Crystal; Space group; Functional; Remark; Result; measured
copper manganese vanadium oxide CuMnVO₄; Cmcm; r2SCANh; -; "largest atom-resolved magnetic moment 4.20 μB; volume magnetization μ_0M 0.00 T; energetic preference for ferromagnetism over the lowest-lying alternative ordering -10 meV per magnetic atom"; -
lanthanum copper oxide LaCuO₃; R-3c; r2SCAN; -; "largest atom-resolved magnetic moment 0.71 μB; volume magnetization μ_0M 0.00 T; energetic preference for ferromagnetism over the lowest-lying alternative ordering -90 meV per magnetic atom"; -
intermetallic Ti₃Co₂Ga₃; P4/mmm; r2SCAN; -; "largest atom-resolved magnetic moment 1.12 μB; volume magnetization μ_0M 0.00 T; absolute spin polarisation at the Fermi level 0.00 %; energetic preference for ferromagnetism over the lowest-lying alternative ordering -33 meV per magnetic atom"; -
lanthanum nickel zinc germanide La₂Ni₄ZnGe₃; P4mm; r2SCAN; the magnetic order is undecided; "largest atom-resolved magnetic moment 0.44 μB; volume magnetization μ_0M 0.07 T; absolute spin polarisation at the Fermi level 12 %; energetic preference for ferromagnetism over the lowest-lying alternative ordering 0.0 meV per magnetic atom"; -
gadolinium scandium niobium oxide Gd₂ScNbO₇; Imma; r2SCAN; -; "largest atom-resolved magnetic moment 6.86 μB; volume magnetization μ_0M 0.00 T; energetic preference for ferromagnetism over the lowest-lying alternative ordering -2 meV per magnetic atom"; -
NiUSe3; Pnma; r2SCAN; the magnetic order is undecided; "largest atom-resolved magnetic moment 2.03 μB; volume magnetization μ_0M 0.22 T; absolute spin polarisation at the Fermi level 69 %; energetic preference for ferromagnetism over the lowest-lying alternative ordering 3 meV per magnetic atom"; -
praseodymium iron boride PrFe₄B₄; P4₂/n; r2SCAN; 4f moments left out; "largest atom-resolved magnetic moment 1.85 μB; volume magnetization μ_0M 0.00 T; absolute spin polarisation at the Fermi level 0.00 %; energetic preference for ferromagnetism over the lowest-lying alternative ordering -119 meV per magnetic atom"; -
Ruddlesden-Popper Sr₂MnO₄; -; r2SCAN; -; "largest atom-resolved magnetic moment 2.43 μB; volume magnetization μ_0M 0.00 T; energetic preference for ferromagnetism over the lowest-lying alternative ordering -70 meV per magnetic atom"; ordered moment = 2.42 μB (K2NiF4 type, for Mn, along c, neutron diffraction)
intermetallic V₃Zn₂; I4/mmm; r2SCAN; -; "largest atom-resolved magnetic moment 1.65 μB; volume magnetization μ_0M 0.00 T; absolute spin polarisation at the Fermi level 0.00 %; energetic preference for ferromagnetism over the lowest-lying alternative ordering -118 meV per magnetic atom"; -
3R-TaS₂; -; r2SCAN+rVV10; the magnetic order is undecided; "largest atom-resolved magnetic moment 0.31 μB; absolute spin polarisation at the Fermi level 55 %"; -
CuNbO₃F; P-1; r2SCAN+U; -; "largest atom-resolved magnetic moment 0.73 μB; volume magnetization μ_0M 0.00 T; energetic preference for ferromagnetism over the lowest-lying alternative ordering -2 meV per magnetic atom"; -
CaLaFeTaO₆; Pc; r2SCAN; -; "largest atom-resolved magnetic moment 3.41 μB; volume magnetization μ_0M 0.00 T; energetic preference for ferromagnetism over the lowest-lying alternative ordering -6 meV per magnetic atom"; -
lanthanum iridium oxide LaIrO₄; P2₁/c; r2SCAN; -; "largest atom-resolved magnetic moment 0.74 μB; energetic preference for ferromagnetism over the lowest-lying alternative ordering -26 meV per magnetic atom"; -
intermetallic Ho₂MgFe₃; R-3m; r2SCAN; 4f moments left out; "largest atom-resolved magnetic moment 2.58 μB; volume magnetization μ_0M 0.00 T; absolute spin polarisation at the Fermi level 0.00 %; energetic preference for ferromagnetism over the lowest-lying alternative ordering -74 meV per magnetic atom"; -
zinc manganese tin oxide ZnMnSnO₄; P4₁22; r2SCAN; -; "largest atom-resolved magnetic moment 4.11 μB; volume magnetization μ_0M 0.00 T; energetic preference for ferromagnetism over the lowest-lying alternative ordering -52 meV per magnetic atom"; -
ScTi2O5; C2/c; r2SCAN; the magnetic order is undecided; "largest atom-resolved magnetic moment 0.34 μB; volume magnetization μ_0M 0.13 T; absolute spin polarisation at the Fermi level 100 %; energetic preference for ferromagnetism over the lowest-lying alternative ordering 3 meV per magnetic atom"; -
iron cobalt silicide Fe₅Co₆Si; Immm; r2SCAN; -; "largest atom-resolved magnetic moment 3.14 μB; volume magnetization μ_0M 2.18 T; absolute spin polarisation at the Fermi level 5 %; energetic preference for ferromagnetism over the lowest-lying alternative ordering 157 meV per magnetic atom"; -
Sc2Ti2N3; I4/mmm; r2SCAN; -; "largest atom-resolved magnetic moment 0.28 μB; volume magnetization μ_0M 0.00 T; absolute spin polarisation at the Fermi level 0.00 %; energetic preference for ferromagnetism over the lowest-lying alternative ordering -4 meV per magnetic atom"; -
huntite-type CeFe₃(BO₃)₄; -; r2SCAN+U; -; "largest atom-resolved magnetic moment 4.03 μB; volume magnetization μ_0M 0.00 T; energetic preference for ferromagnetism over the lowest-lying alternative ordering -17 meV per magnetic atom"; -
Ni₃O(OH)₄; Pnma; r2SCANh; the magnetic order is undecided; "largest atom-resolved magnetic moment 1.69 μB; volume magnetization μ_0M 0.00 T; energetic preference for ferromagnetism over the lowest-lying alternative ordering -38 meV per magnetic atom"; -
intermetallic CeFe₄Al₈; I4/mmm; r2SCAN; -; "largest atom-resolved magnetic moment 2.13 μB; volume magnetization μ_0M 0.02 T; absolute spin polarisation at the Fermi level 1 %"; -
AlCrO3; C2/c; r2SCAN+U; -; "largest atom-resolved magnetic moment 2.45 μB; volume magnetization μ_0M 0.00 T; energetic preference for ferromagnetism over the lowest-lying alternative ordering -7 meV per magnetic atom"; -
Ba₄Ag₃Mn₂O₄S₄; Ibam; r2SCAN; the magnetic order is undecided; "largest atom-resolved magnetic moment 3.74 μB; volume magnetization μ_0M 0.00 T; absolute spin polarisation at the Fermi level 0.00 %; energetic preference for ferromagnetism over the lowest-lying alternative ordering -2 meV per magnetic atom"; -
antiperovskite Mn₃RhN; Pm-3m; r2SCAN; -; "largest atom-resolved magnetic moment 3.17 μB; volume magnetization μ_0M 0.00 T; absolute spin polarisation at the Fermi level 0.00 %; energetic preference for ferromagnetism over the lowest-lying alternative ordering -193 meV per magnetic atom"; -
tetragonal spinel Cu₂GeO₄; -; r2SCAN+U; -; "largest atom-resolved magnetic moment 0.71 μB; volume magnetization μ_0M 0.00 T; energetic preference for ferromagnetism over the lowest-lying alternative ordering -13 meV per magnetic atom"; ordered moment = 0.89 μB (for Cu, 2 K, neutron powder diffraction)
Sr3Ag2O5; Immm; HSE06; -; "largest atom-resolved magnetic moment 0.31 μB; volume magnetization μ_0M 0.00 T"; -
hafnium tantalum telluride HfTa₂Te₆; C2/m; r2SCAN+rVV10; the magnetic order is undecided; "largest atom-resolved magnetic moment 0.19 μB; volume magnetization μ_0M 0.03 T; absolute spin polarisation at the Fermi level 2 %; energetic preference for ferromagnetism over the lowest-lying alternative ordering 0.0 meV per magnetic atom"; -
gadolinium molybdenum oxide Gd₂Mo₄O₁₅; P-1; r2SCAN+U; the magnetic order is undecided; "largest atom-resolved magnetic moment 6.88 μB; volume magnetization μ_0M 0.00 T; energetic preference for ferromagnetism over the lowest-lying alternative ordering 0.0 meV per magnetic atom"; -
bismuth manganese scandium oxide Bi₂MnScO₆; P-1; r2SCAN; -; "largest atom-resolved magnetic moment 3.28 μB; volume magnetization μ_0M 0.00 T; energetic preference for ferromagnetism over the lowest-lying alternative ordering -3 meV per magnetic atom"; -
lithium chromium vanadium oxide LiCrVO₄; Imma; r2SCAN+U; the magnetic order is undecided; "largest atom-resolved magnetic moment 2.40 μB; volume magnetization μ_0M 0.00 T; energetic preference for ferromagnetism over the lowest-lying alternative ordering -16 meV per magnetic atom"; -
intermetallic NbAu; P4/nmm; r2SCAN; the magnetic order is undecided; "largest atom-resolved magnetic moment 0.40 μB; volume magnetization μ_0M 0.00 T; absolute spin polarisation at the Fermi level 0.00 %; energetic preference for ferromagnetism over the lowest-lying alternative ordering -3 meV per magnetic atom"; -
ZnFeGe₂O₆; C2/c; r2SCAN+U; -; "largest atom-resolved magnetic moment 3.48 μB; volume magnetization μ_0M 0.00 T; energetic preference for ferromagnetism over the lowest-lying alternative ordering -2 meV per magnetic atom"; -